According to PET-MAD-S 1.6 (machine-learned potential), Lu2CrO6 (I-42m) (remark: without LO-TO splitting) has a highest Γ-point phonon frequency of 952 cm-1.
According to PET-OMAD-S (machine-learned potential), orthorhombic NiGe (Pnma) (+2% uniaxial strain along [001]) (remark: without LO-TO splitting) has a highest Γ-point phonon frequency of 275 cm-1.
At the rVV10 level, CrSiTe3 (#148) (ε_[1-100] = +1.6%, uniaxial) (remark: without LO-TO splitting) shows a highest Γ-point phonon frequency of 483 cm-1. In the lab, unstrained CrSiTe3 (R-3) shows a highest zone-centre phonon of 518.4 cm⁻¹ (single crystal, high-resolution Raman).
At the PBEsol level, TiRhNiCu (#47) (constrained to the HfRhNiCu lattice) (remark: without LO-TO splitting) shows a highest Γ-point phonon frequency of 221 cm-1.